Calculated properties

Compound, Space group, Method, Formation energy [eV/atom], measured
RbNa₂CrO₄, "I-42m, tetragonal", r2SCAN+U, -1.98, -
Zr₂SiAs₃, "P-4m2, tetragonal", r2SCAN, -0.90, -
La₃Ga₃Al, "Imm2, orthorhombic", r2SCAN+rVV10, -0.68, -
CaGa₁₂O₁₉, "P6₃mc, hexagonal", r2SCAN, -2.15, -
K₃MoO₄, "Pmn2₁, orthorhombic", r2SCANh, -1.96, -
VO(SeO₃) (vanadyl selenite), "P2₁/c, monoclinic", r2SCAN+U, -1.67, -
NaInW₂O₈ (sodium indium double tungstate), "P2/c, monoclinic", HSE06, -2.06, -
Tl₂Ag₂HfTe₄, "C222, orthorhombic", HSE06, -0.52, -
Ca₄PdAu, "Pmn2₁, orthorhombic", r2SCAN, -0.58, -
Ca₃Gd₂Bi₃, "P6₃/mcm, hexagonal", r2SCAN, -0.93, -
LaThN₂, "R-3m, rhombohedral", r2SCAN, -1.70, -
CaAu, Cmcm, r2SCAN+rVV10, -0.81, -
TlY₂CuS₄, "Cmcm, orthorhombic", HSE06, -1.64, -
α-elemental iron, -, r2SCAN+rVV10, 0.00, -
CuTi₂O₅, "C2/c, monoclinic", r2SCAN+U, -2.62, -
Ti₂Sn, "P6₃/mmc, hexagonal", r2SCAN+rVV10, -0.40, -
LaMoO₃, "Pnma, orthorhombic", r2SCAN+U+rVV10, -2.98, -
KTeCl₅, "Cc, monoclinic", r2SCAN, -1.16, -
Sr₂ZnAl, "Amm2, orthorhombic", r2SCAN, -0.20, -
Zr3GaN, Cmcm, r2SCAN, -1.19, -
inverse perovskite Ti₃AlN, -, r2SCAN, -1.04, -
CuAlSiO₄, "R3c, rhombohedral", r2SCAN, -2.47, -
Hf2O, P-31m, r2SCAN, -1.90, -
orthorhombic silicon diarsenide, "Pbam, orthorhombic", rev-vdW-DF2, -0.07, "formation enthalpy = -11.1 kJ/mol (298 K, direct synthesis drop calorimetry)"
LaBi₇Ti₆O₂₄, "P1, triclinic", HSE06, -2.30, -
Ba₄Nb₂WO₁₂, "R3m, rhombohedral", r2SCAN, -3.10, -
SnV₂O₆, "P4₂/mnm, tetragonal", r2SCAN, -2.35, -
β-indium(II) selenide, -, rev-vdW-DF2, -0.49, InSe (phase not stated): formation enthalpy = -120 kJ/mol
Mg₃ZnS₄, "Pmn2₁, orthorhombic", r2SCAN, -1.48, -
MgNb₄VO₁₂, "P1, triclinic", r2SCAN+U, -2.92, -
V4W3Al, Im-3m, r2SCAN, -0.16, -
Cd2GeI6, R-3m, r2SCAN+rVV10, -0.58, -